First-principles data

PBEsol run on NbAs (niobium monoarsenide) [I4_1md, no. 109] finished: calculated electronic band gap = 0.00 eV; vs measured: band gap 0 eV (a metal, no gap)
HLE17 run on BeSe (beryllium selenide) [P6_3/mmc, no. 194] finished: calculated electronic band gap = 1.16 eV; vs measured: BeSe (adamantine, F-43m): band gap 4.3 eV (300 K)
MS0 run on Hf3SnC [Pm-3m, no. 221] finished: calculated electronic band gap = 0.00 eV
GW (G0W0@r²SCAN) run on Ba2LaFeO6 [Fm-3m, no. 225] (remark: not the ground state) finished: calculated electronic band gap = 2.19 eV
HISS run on Hg6S3Se2Te [P3m1, no. 156] finished: calculated electronic band gap = 0.00 eV
LDA run on BaSrO4 [Pmmm, no. 47], 1/1 SL finished: calculated electronic band gap = 1.48 eV
HSE06 run on GaAl3Sb3As [Pmm2] finished: calculated electronic band gap = 1.20 eV
HISS+SOC run on Rh4Bi4Se3S [R3], +0.8% uniaxial strain along [11-20] finished: calculated electronic band gap = 0.76 eV
HSE06 run on SrLa3Al8 [P3m1, no. 156] finished: calculated electronic band gap = 0.00 eV
LDA run on SnHf3O8 [Immm] finished: calculated electronic band gap = 2.58 eV
WC run on KHI2 [I4/mcm, no. 140], under biaxial strain of +3% in the (001) plane finished: calculated electronic band gap = 3.66 eV
HSE06 run on half-Heusler TaIrGe finished: calculated electronic band gap = 1.65 eV; vs measured: band gap 1.64 eV (cubic half-Heusler (LiAlSi-type), ceramic, 300 K, UV-vis diffuse reflectance)
PBEsol+SOC run on BeCd3Te4 [P3m1, no. 156] finished: calculated electronic band gap = 0.59 eV
r2SCAN run on ScTaO4 [P21/c] finished: calculated electronic band gap = 3.16 eV
HISS+SOC run on Hg2Zn2SSe3 [R3m, no. 160] finished: calculated electronic band gap = 0.85 eV
HSEsol run on SrTiN2 [P4/nmm, no. 129] finished: calculated electronic band gap = 1.87 eV; vs measured: band gap 1.63 eV (polycrystal, optical absorption edge)
HSE06 run on ScHfGa6 [P4/mmm, no. 123] finished: calculated electronic band gap = 0.00 eV
vdW-DF3-opt1 run on SrNiSn3 [Fmm2, no. 42] finished: calculated electronic band gap = 0.00 eV; vs measured: SrNiSn3 (I4mm): band gap 0 eV (a metal, no gap)
HSE06 run on CuVO3 [Cmcm, no. 63] (remark: doubtful) finished: calculated electronic band gap = 1.32 eV
HSE06 run on BaIr2Ru [R3m, no. 160], same cell size and shape as BaIr2Ni finished: calculated electronic band gap = 0.00 eV
HISS run on InAl3P4 [Amm2] finished: calculated electronic band gap = 2.36 eV
LAK run on RuPt [P4/mmm, no. 123] finished: calculated electronic band gap = 0.00 eV
r²SCAN+rVV10 run on NbMo3Al4 [Pm, no. 6] finished: calculated electronic band gap = 0.00 eV
WC run on CaF2 (calcium difluoride) [Fm-3m, no. 225], uniaxially strained by +1.5% along [110] finished: calculated electronic band gap = 7.25 eV; vs measured: unstrained CaF2 (Fm-3m): band gap 12.0 eV (approximate value)
LDA+SOC run on rock salt bismuth monoselenide finished: calculated electronic band gap = 0.00 eV
r²SCAN+D3(BJ)-ATM run on Ti2Ru5Ir [Amm2, no. 38] finished: calculated electronic band gap = 0.00 eV
HSE06 run on bcc elemental barium, under biaxial strain of +1.5% in the (001) plane finished: calculated electronic band gap = 0.00 eV; vs measured: unstrained Ba (Im-3m): band gap 0 eV (a metal, no gap)
HSE06+D3(BJ) run on P4Se3 [Pnma] finished: calculated electronic band gap = 2.11 eV
GW (G0W0@HSE06) run on RbBa2TaO5 [Immm, no. 71] finished: calculated electronic band gap = 5.14 eV
LDA run on Ti2CuAl3 [R-3m, no. 166], (11-20)-plane biaxial strain: +2.25%, cell clamped out of plane finished: calculated electronic band gap = 0.00 eV
PBEsol run on Mg2AlIn3O8 [R-3m, no. 166], same cell size and shape as Mg2AlGa3O8 finished: calculated electronic band gap = 2.99 eV
LDA run on ZnAgAl2 [P4/mmm] finished: calculated electronic band gap = 0.00 eV